compound, symmetry, system, theory, remark, result, observed
rhombohedral lutetium titanium oxide (Lu4Ti3O12), No. 148, -, SevenNet-0+D3(BJ) (machine-learned potential), -, single-crystal elastic constant C44 106.9 GPa; Voigt-Reuss-Hill Poisson ratio ν_VRH 0.267; longitudinal acoustic velocity (polycrystalline average) 5.720 km s⁻¹; v_t (polycrystal) 3.226 km s⁻¹; Debye temperature from elastic constants 481.3 K, -
tetragonal Ga5P2As2Sb, No. 119, -, GGA-PBEsol, -, mean atomic volume 22.7 Å³ per atom, -
monoclinic CoIrRu2CuAl5, No. 6, -, GGA-PBE, doubtful: it includes the strain energy of another functional's geometry, heat of formation -0.63 eV atom⁻¹, -
monoclinic ZrPt3S4Se4, No. 10, -, rVV10, -, lowest optical phonon frequency at Γ (imaginary shown as negative) -109.0 1/cm, -
monoclinic HfMoZrNbO8, No. 3, -, GGA-PBEsol, -, density ρ 6.037 g/cm3; mean nearest-neighbor separation 2.015 angstrom; length of lattice vector a 5.648 angstrom; b 5.645 angstrom; c lattice constant 5.783 angstrom; β (conventional cell) 118.9 degrees, -
tetragonal Sr2NiMoO6, -, +1% uniaxial strain along [100], GGA-PBEsol, -, mean atomic volume 12.0 Å³ per atom, unstrained Sr2NiMoO6 (I4/m): volume = 12.16 Å³/atom (diffraction)
Mg3Sn2O5, I4/mmm, -, GGA-PBE, -, m_h* (harmonic average over directions) 0.838 m_e; single-crystal elastic constant C11 171.0 GPa; single-crystal elastic constant C12 -15.10 GPa; single-crystal elastic constant C13 11.95 GPa; single-crystal elastic constant C33 17.46 GPa, -
InGaSSe, P-6m2, "+1.5% biaxial strain in the (0001) plane, other dimensions held", PBE+D3(BJ), -, lowest optical phonon frequency at Γ (imaginary shown as negative) 18.73 1/cm, -
rhombohedral bismuth sulfide (Bi2S3), No. 166, +0.75% biaxial strain in the (0001) plane, PET-MAD-S 1.6+D3(BJ) (machine-learned potential), -, energy relative to the unstrained structure 0.866 meV atom⁻¹; average in-plane stress (tensile positive) 0.710 GPa, -
cubic iridium copper nitride (IrCu3N), No. 221, -, GGA-PBEsol, -, heat of formation 0.46 eV atom⁻¹, -
tetragonal lanthanum gold silicide (LaAuSi), No. 109, on the lattice of LaNiSi, GGA-PBE, -, mean nearest-neighbor separation 2.619 angstrom; avg. NN distance at the Au site (3 neighbors) 2.379 angstrom, -
TlAu3S2, C2/m, -, PET-OMAD-S (machine-learned potential), without LO-TO splitting, highest phonon wavenumber at q = 0 (without LO–TO splitting) 375 1/cm, -
orthorhombic Ga3PNSb, No. 44, -, PET-OMat-S (machine-learned potential), -, mean atomic volume 20.0 Å³ per atom, -
orthorhombic ordered Sn0.125Si0.375Ge0.5, No. 25, -, GGA-PBEsol, -, heat of formation 0.04 eV atom⁻¹, -
RuNbO4, Cmmm, +1.2% uniaxial strain along [100], GGA-PBE, -, D(E) averaged from about 0.2 eV below to about 0.2 eV above E_F 0.724 states/eV per atom, -
tetragonal ordered AlP0.5As0.5, No. 115, -, GGA-PBE, -, density ρ 2.996 g/cm3; mean nearest-neighbor separation 2.418 angstrom; length of lattice vector a 3.974 angstrom; c lattice constant 5.612 angstrom; avg. NN distance at the Al site (4 neighbors) 2.433 angstrom, -
KTaO3, Pm-3m, -1.5% uniaxial strain along [110], GGA-PBEsol, -, computed electronic band gap 2.05 eV, "unstrained KTaO3 (perovskite, Pm-3m): band gap = 3.5 eV (approximate)"
tetragonal ScGe2NbO8, No. 82, -, GGA-PBEsol, doubtful, CBM effective mass 1.98 m_e, -
orthorhombic GeSn2SiO8, No. 35, on the lattice of HfSn2SiO8, r²SCAN, -, computed smallest direct gap 1.338 eV, -
trigonal ordered HgS0.875Se0.125, No. 156, -, Stillinger-Weber (force field), without LO-TO splitting, highest phonon wavenumber at q = 0 (without LO–TO splitting) 347 1/cm, -
orthorhombic Cu-Zn-Sn compound CuZn3Sn2, No. 25, -, LDA, -, lowest optical phonon frequency at Γ (imaginary shown as negative) 39.90 1/cm, -
orthorhombic Sb2Te3, No. 62, -, HSE06@PBE, -, computed smallest direct gap 0.779 eV, -
monoclinic Pd-Ni compound PdNi3, No. 12, -, MACE-MPA-0 (machine-learned potential), -, lowest optical phonon frequency at Γ (imaginary shown as negative) 117.8 1/cm, -
SnGe2Te3, P1, P1 order with 50% unlike pairs, GGA-PBEsol, -, configurational energy (Cm ordering taken as zero) -2.639 meV atom⁻¹, -
orthorhombic Nb2Mo2Ge3Si5, No. 38, -, SCAN, -, D(E) averaged from about 0.4 eV below to about 0.4 eV above E_F 0.291 states/eV per atom, -
trigonal titanium molybdenum carbide (TiMoC), No. 156, -, GGA-PBE, -, D(E) averaged from about 0.2 eV below to about 0.2 eV above E_F 0.629 states/eV per atom; Fermi velocity averaged over the Fermi surface 2.058 10⁵ m/s, -
PbHgS2, P3m1, -, LDA, -, CBM effective mass 0.32 m_e, -
ScInN2, Pmmm, -, PET-MAD-S 1.6 (machine-learned potential), -, v_t (polycrystal) 4.342 km s⁻¹; Debye temperature from elastic constants 627.9 K, -
tetragonal lanthanum lutetium titanium oxide (LaLuTi2O6), No. 123, -, GGA-PBE, -, heat of formation -3.02 eV atom⁻¹, -
tetragonal barium tin titanium oxide (Ba3SnTi2O9), No. 123, -, GGA-PBE, -, computed smallest direct gap 1.984 eV, -
rhombohedral yttrium aluminum oxide (YAlO3), No. 155, -, GGA-PBEsol, -, density ρ 4.811 g/cm3; mean nearest-neighbor separation 2.007 angstrom; length of lattice vector a 5.335 angstrom; c lattice constant 13.77 angstrom; avg. NN distance at the Al site (6 neighbors) 1.978 angstrom, "YAlO3 (orthorhombic perovskite, Pnma): density = 5.35 g/cm³"
orthorhombic AlB2N3, No. 44, +1.5% shear strain between [010] and [001], mBJ, -, m_h* (harmonic average over directions) 0.803 m_e, -